{"compound": "CaPbSn₂O₆", "space_group": "P4/mmm", "system": "pressurized to 20 GPa", "method": "PET-OMat-S (machine-learned potential)", "volume [Å³ per atom]": 12.4}
{"compound": "W₂MoSi₆", "space_group": "C2/m", "system": "under biaxial strain of -4.5% in the (001) plane", "method": "PBE", "DOS within ~0.2 eV of E_F [states/eV per atom]": 0.116, "elastic strain energy [meV/atom]": 97.59, "average in-plane stress (σ_xx + σ_yy)/2 (tensile > 0) [GPa]": -27.19}
{"compound": "CsInHf₂O₆", "space_group": "P4/mmm", "method": "HSE06@PBE", "calculated band gap [eV]": 1.28}
{"compound": "wurtzite BeO", "space_group": "P6₃mc", "system": "under biaxial strain of -0.5% in the (0001) plane", "method": "HSE06@PBE", "calculated band gap [eV]": 9.62, "expt.": "unstrained BeO (wurtzite, P63mc): band gap = 10.5 eV (approximate value)"}
{"compound": "Fe₃Ni₂", "space_group": "C2/m", "method": "PW91", "net magnetic moment μ [μB/atom]": 1.72, "expt.": "Fe0.6Ni0.4 (alloy, Fm-3m): saturation moment per atom = 1.8 μB (experimental value quoted from Swartzendruber et al.)"}
{"compound": "BAl3Sb2As2", "space_group": "Amm2", "method": "PBE+D4", "bulk modulus B_0 [GPa]": 70}
{"compound": "Li₈HfO₆", "space_group": "R3̄", "method": "PBE", "lattice parameter along the a axis [Å]": 5.492, "c [Å]": 15.48, "density ρ [g/cm^3]": 4.065, "nearest-neighbor distance averaged over all atoms [Å]": 1.942, "minimum first-shell distance around Li [Å]": 1.895, "maximum distance from Li to its first-shell neighbors [Å]": 2.139}
{"compound": "CdHgSTe", "space_group": "P3m1", "system": "+2.4% uniaxial strain parallel to [0001]", "method": "MACE-MPA-0 (machine-learned potential)", "volume [Å³ per atom]": 32.0}
{"compound": "HgZn₃O₄", "space_group": "P3m1", "method": "PBE", "volume [Å³ per atom]": 13.7}
{"compound": "LiLaBi₂", "space_group": "P4/nmm", "system": "uniaxial strain ∥ [110]: +1.5%, transverse dimensions constant", "method": "PW91", "remark": "doubtful", "DOS within ~0.2 eV of E_F [states/eV per atom]": 0.288}
{"compound": "MoS₂", "system": "2D sheet, uniaxial strain of -2% parallel to the shortest primitive vector", "method": "PBE+SOC", "ionization energy [eV]": 5.85}
{"compound": "Ca₄Ni₉O₁₇", "space_group": "C2", "method": "r2SCAN", "net magnetic moment μ [μB/atom]": 0.47}
{"compound": "Mo₆AlSn", "space_group": "Pm3̄", "method": "PBE", "volume [Å³ per atom]": 16.1}
{"compound": "3R-MoTe₂", "system": "pressurized to 1 GPa", "method": "PET-MAD-S 1.6 (machine-learned potential)", "remark": "doubtful: it includes the strain energy of another functional's geometry", "H − H(2H, trigonal prismatic) [meV/atom]": -0.220}
{"compound": "V₂H", "space_group": "I4₁/amd", "system": "under biaxial strain of -3% in the (001) plane", "method": "r2SCAN", "lattice parameter along the a axis [Å]": 5.678, "c [Å]": 6.812, "density ρ [g/cm^3]": 6.225, "nearest-neighbor distance averaged over all atoms [Å]": 1.826, "minimum first-shell distance around V [Å]": 1.826, "maximum distance from V to its first-shell neighbors [Å]": 1.826, "expt.": "unstrained V2H (β1, tetragonal, I41/amd): a = 6.035 Å (neutron diffraction)"}
{"compound": "In3AlSb3As", "space_group": "Pm", "system": "+3.6% uniaxial strain along [010]", "method": "MACE-MPA-0 (machine-learned potential)", "volume [Å³ per atom]": 33.0}
{"compound": "Mg₃CdZn₂O₆", "space_group": "P3m1", "method": "MACE-MPA-0 (machine-learned potential)", "elastic constant C44 [GPa]": 32.51}
{"compound": "MgZnO₂", "space_group": "P3m1", "system": "+1.5% uniaxial strain parallel to [0001]", "method": "PBEsol", "lowest q = 0 optical phonon frequency ν_opt (minus sign if imaginary) [cm⁻¹]": 129.1, "relative permittivity ε_r (electronic contribution, averaged over directions)": 3.807}
{"compound": "GdScTe₂", "space_group": "R3̄m", "method": "SCAN", "remark": "doubtful: it includes the strain energy of another functional's geometry", "E_form [eV per atom]": -1.31}
{"compound": "CdHg₃STe₃", "space_group": "Pmm2", "method": "PBE", "maximum distance from Te to its first-shell neighbors [Å]": 2.898}
{"compound": "Ba₃SrO₂I₄", "space_group": "Cm", "system": "uniaxial strain ∥ [010]: -3.6%, transverse dimensions constant", "method": "MACE-MPA-0 (machine-learned potential)", "elastic strain energy [meV/atom]": 7.676, "σ_uniaxial (tensile > 0) [GPa]": -1.976}
{"compound": "KInH₂S₂", "space_group": "Pm", "method": "mBJ", "calculated direct band gap [eV]": 1.308}
{"compound": "Zn₂TiSnO₆", "space_group": "R3", "system": "+1.5% uniaxial strain parallel to [0001]", "method": "r2SCAN0", "calculated direct band gap [eV]": 5.683}
{"compound": "YSc₂N₃", "space_group": "Cmcm", "system": "-1.5% uniaxial strain parallel to [010]", "method": "PET-OMat-S (machine-learned potential)", "elastic strain energy [meV/atom]": 1.053, "σ_uniaxial (tensile > 0) [GPa]": -1.401}